First-principles data

Formula & Space group & Case & lab value & Theory & Remark & Result \\
\hline
CsCl-type CsBr & - & point defect Se_{Br}, 1 in every 16 substituted & undoped CsBr (CsCl type, Pm-3m): band gap = 7.3 eV (mostly low-temperature values) & DFT-HSE06 & - & calculated widest gap near the Fermi level 3.265 eV; calculated gap between filled and empty levels 1.553 eV; net spin moment of the cell 1 μB; largest spin moment on one atom 0.509 μB \\
InAlN2 & Pmn21 & neutral H interstitial, 32-atom cell & Al0.5In0.5N (alloy, wurtzite, P63mc): optical gap = 2.56 eV (film, sputtered on sapphire, degenerate n-type 10^20-10^21 cm-3, Burstein-Moss shifted) & DFT-PBE & - & calculated widest gap near the Fermi level 1.031 eV; calculated gap between filled and empty levels 0.000 eV \\
Ga5Al3As8 & No. 156 & - & - & HSE06@PBE & - & calculated widest gap near the Fermi level 1.180 eV; calculated gap between filled and empty levels 1.180 eV \\
TiSiC2 & No. 156 & point defect B_{C} (next to 3 Si and 1 Ti), 6.25% B doping & - & HSE03 & - & calculated widest gap near the Fermi level 0.826 eV; calculated gap between filled and empty levels 0.826 eV; net spin moment of the cell 1 μB; largest spin moment on one atom 0.378 μB \\
orthorhombic tridymite (SiO2) & No. 20 & neutral point defect v_{O} (site 2 of 3), simulation box of 36 atoms & undoped SiO2 (phase not stated): band gap = 9.0 eV (indirect) & HSE06@PBE & - & calculated widest gap near the Fermi level 6.799 eV; calculated gap between filled and empty levels 6.799 eV \\
Zn3S2Se & No. 8 & point defect Sb_{S} (site 1 of 4), 12.5% Sb doping & - & DFT-PBEsol & - & calculated widest gap near the Fermi level 0.879 eV; calculated gap between filled and empty levels 0.000 eV \\
hexagonal La2O3 & P-3m1 & under +2% of biaxial strain in the (0001) plane & unstrained La2O3 (P-3m1): band gap = 5.4 eV & DFT-HSE06 & - & calculated widest gap near the Fermi level 5.087 eV; calculated gap between filled and empty levels 5.087 eV \\
2H-SiC & - & - & band gap = 3.3 eV (2H, indirect) & HSE06@PBE & - & calculated widest gap near the Fermi level 3.202 eV; calculated gap between filled and empty levels 3.202 eV \\
HfTi3O8 & No. 71 & point defect Sn_{Ti} (site 1 of 2), 1 in every 9 substituted & - & HSE06+D3(BJ)-ATM & - & calculated widest gap near the Fermi level 3.603 eV; calculated gap between filled and empty levels 3.603 eV \\
Li2SrGeS4 & No. 121 & biaxially strained by +0.8% in the (001) plane & unstrained Li2SrGeS4 (I-42m): band gap = 3.75 eV (powder, optical absorption edge) & DFT-HSE06 & - & calculated widest gap near the Fermi level 3.149 eV; calculated gap between filled and empty levels 3.149 eV \\
In3Ga3P5As & P3m1 & - & - & HSEsol & - & calculated widest gap near the Fermi level 0.794 eV; calculated gap between filled and empty levels 0.794 eV \\
ScInAl2N4 & No. 82 & biaxially strained by -1% in the (001) plane & - & DFT-PBEsol & - & calculated widest gap near the Fermi level 2.542 eV; calculated gap between filled and empty levels 2.542 eV \\
Ga2Al2GeO8 & No. 12 & neutral point defect Cu_{i}, simulation box of 26 atoms & - & DFT-PBE & - & calculated widest gap near the Fermi level 0.482 eV; calculated gap between filled and empty levels 0.000 eV \\
Sn2SiGeO8 & No. 71 & neutral point defect Si_{Sn}, simulation box of 24 atoms & - & HSE06@PBE & - & calculated widest gap near the Fermi level 3.030 eV; calculated gap between filled and empty levels 3.030 eV \\
cubic BaF2 & Fm-3m & neutral Li interstitial, 24-atom cell & undoped BaF2 (Fm-3m): band gap = 10.6 eV (probably a direct gap, at 298 K, by two-photon absorption) & WC & - & calculated widest gap near the Fermi level 5.948 eV; calculated gap between filled and empty levels 0.419 eV \\
gamma-Ge3N4 & - & - & - & HSE06@PBE & - & calculated widest gap near the Fermi level 3.333 eV; calculated gap between filled and empty levels 3.333 eV \\
YGaAl2N4 & No. 111 & neutral point defect v_{Y}, simulation box of 32 atoms & - & MS2 & doubtful & calculated widest gap near the Fermi level 0.902 eV \\
CrO3 & No. 40 & point defect Cl_{O} (site 2 of 3), 1 in every 24 substituted & undoped CrO3 (Ama2): optical gap = 2.0 eV & PBE+D3(BJ) & - & calculated widest gap near the Fermi level 0.991 eV; calculated gap between filled and empty levels 0.836 eV \\
Ga3As2P & No. 119 & - & - & r2SCAN+rVV10 & - & calculated widest gap near the Fermi level 1.354 eV; calculated gap between filled and empty levels 1.354 eV \\
SnGeO4 & Cmmm & neutral Sn-on-Ge antisite, 24-atom cell & - & DFT-r2SCAN & - & calculated widest gap near the Fermi level 2.087 eV; calculated gap between filled and empty levels 2.087 eV \\
In4YGaAl6N12 & No. 1 & - & - & HSE06@PBE & - & calculated widest gap near the Fermi level 2.776 eV; calculated gap between filled and empty levels 2.776 eV \\
Ge3Si3N8 & No. 146 & - & - & DFT (LDA) & - & calculated widest gap near the Fermi level 2.954 eV; calculated gap between filled and empty levels 2.954 eV \\
GeSi2 & P-3m1 & under -1.2% of biaxial strain in the (0001) plane ({111} on the underlying cubic axes) & - & DFT (LDA) & - & calculated widest gap near the Fermi level 0.216 eV; calculated gap between filled and empty levels 0.216 eV \\
zinc-blende GaN & F-43m & In substituting for Ga, 1 in 16 & undoped GaN (cubic, F-43m): band gap = 3.3 eV & HSE06@PBE & - & calculated widest gap near the Fermi level 2.525 eV; calculated gap between filled and empty levels 2.525 eV \\
ZrSeF2 & No. 123 & point defect Nb_{Zr}, 1 in every 8 substituted & - & DFT-HSE06 & doubtful & calculated widest gap near the Fermi level 0.920 eV \\
YTaO4 & P21 & - & YTaO4 (phase not stated): optical gap = 5.2 eV (luminescence excitation spectrum) & DFT-PBEsol & - & calculated widest gap near the Fermi level 3.109 eV; calculated gap between filled and empty levels 3.109 eV \\
InGaAl2N4 & No. 6 & - & - & LAK & - & calculated widest gap near the Fermi level 2.482 eV; calculated gap between filled and empty levels 2.482 eV \\
In2O3 & Pbcn & N substituting for O (site 1 of 2), 1 in 24 & undoped In2O3 (bixbyite): band gap = 2.9 eV (direct, dipole-forbidden) & r2SCAN0 & - & calculated widest gap near the Fermi level 3.117 eV; calculated gap between filled and empty levels 3.117 eV; net spin moment of the cell 1 μB; largest spin moment on one atom 0.713 μB \\
Gd4TiO4Se4 & No. 12 & point defect Cl_{Se} (6-fold site), 12.5% Cl doping & undoped Gd4TiO4Se4 (C2/m): band gap = 0.38 eV (polycrystal, transport gap) & DFT-PBEsol & doubtful & calculated widest gap near the Fermi level 0.723 eV; calculated gap between filled and empty levels 0.000 eV \\
W3MoS8 & No. 44 & neutral point defect v_{S} (site 4 of 4), simulation box of 24 atoms & Mo0.25W0.75S2 (alloy, P63/mmc): optical gap = 1.9 eV (1 layer, reflectance contrast at room temperature) & vdW-DF-cx & - & calculated widest gap near the Fermi level 0.218 eV; calculated gap between filled and empty levels 0.218 eV \\
InGa3Al2N6 & No. 156 & - & - & WC & - & calculated widest gap near the Fermi level 1.167 eV; calculated gap between filled and empty levels 1.167 eV \\
CuGaI4 & I-4 & - & - & DFT-HSE06 & - & calculated widest gap near the Fermi level 2.924 eV; calculated gap between filled and empty levels 2.924 eV \\